DFT results

* orthorhombic HfV₂Mn (Immm, orthorhombic): r2SCAN volume 14.5 Å³/atom
* monoclinic AuAsO₂ (P2₁/m, monoclinic), biaxially strained by -1.6% in the (001) plane: r2SCAN volume 15.5 Å³/atom
* orthorhombic V₅Cu (Cmmm, orthorhombic): r2SCAN volume 13.0 Å³/atom
* tetragonal Sr₂CuCoSi₂ (P4̄m2, tetragonal): PBEsol volume 22.5 Å³/atom
* cubic NaPd₂ (Fd3̄m, cubic): r2SCAN volume 17.7 Å³/atom
* tetragonal Na₃UO₄ (I4/mmm, tetragonal): PBEsol volume 13.3 Å³/atom
* monoclinic Cd₂Br₃Cl₃ (C2, monoclinic), at a pressure of 1 GPa: PBEsol volume 28.3 Å³/atom
* KHO (P21): r2SCAN volume 13.6 Å³/atom; vs experimental value: KHO (P21/c): volume = 14.04 Å³/atom (diffraction)
* hexagonal Nb₄Cu₃ (P6/mmm, hexagonal): MS-PBEl volume 15.1 Å³/atom
* monoclinic La₂ZnHgHf₂As₆ (Pm, monoclinic): r2SCAN+D3(BJ)-ATM volume 23.1 Å³/atom
* RbLiGeF6 (P312): HSE06 volume 15.8 Å³/atom
* rhombohedral In₄AlN₅ (R3m, rhombohedral): optPBE-vdW volume 15.1 Å³/atom
* hexagonal AgZr₃ (P6̄m2, hexagonal): HSE06 volume 22.0 Å³/atom; vs experimental value: AgZr3 (P4/mmm): volume = 20.78 Å³/atom (diffraction)
* Al5P3AsSb (R3m): GFN1-xTB (tight binding) volume 22.1 Å³/atom
* triclinic RbAsCl₃F (P1, triclinic), biaxially strained by -4.5% in the (001) plane: PBEsol (remark: doubtful) volume 28.7 Å³/atom
* trigonal Ga₂Al₄N₅P (P3m1, trigonal), biaxially strained by +0.75% in the (112̄0) plane: r2SCAN volume 12.2 Å³/atom
* rhombohedral LaInSe₂ (R3m, rhombohedral): r2SCAN volume 32.3 Å³/atom
* cubic Zn₂Al (Fm3̄m, cubic): r2SCAN volume 17.6 Å³/atom
* tetragonal YScCu₂ (P4/mmm, tetragonal): PET-MAD-S 1.6 (machine-learned potential) volume 18.8 Å³/atom
* orthorhombic TaNbN₂ (Pmma, orthorhombic): vdW-DF-cx volume 10.6 Å³/atom
* cubic V₂MoCr (F4̄3m, cubic), biaxially strained by +3% in the (001) plane: r2SCAN volume 13.8 Å³/atom
* orthorhombic Ta₂NbSi₆ (C222, orthorhombic): r2SCAN volume 14.5 Å³/atom
* cubic MoPt₃ (Pm3̄m, cubic): PBEsol volume 15.1 Å³/atom
* monoclinic Mg₂Sb₂S₄BrCl (Cm, monoclinic): PBEsol volume 22.3 Å³/atom
* MnGa (P213), at 10 GPa: r2SCAN volume 13.3 Å³/atom
* Ge6SiC (P3m1), +0.75% biaxial strain in the (0001) plane: PBEsol volume 19.9 Å³/atom
* ZnCd2HgSe4 (Cm): LDA volume 26.1 Å³/atom
* monoclinic Na₂HgSiS₃Se (Cm, monoclinic): HSE06 volume 23.7 Å³/atom
* orthorhombic Co₂AgAl (Fmmm, orthorhombic): EAM (force field) volume 14.2 Å³/atom
* tetragonal GdNi₂B₂C (gadolinium nickel borocarbide) (I4/mmm, tetragonal): PBEsol+U volume 10.7 Å³/atom
* tetragonal Y₃Au₂Zn (P4/mmm, tetragonal): AM05 volume 22.2 Å³/atom
* tetragonal TiMo (I4/mmm, tetragonal): r2SCAN+SOC volume 15.9 Å³/atom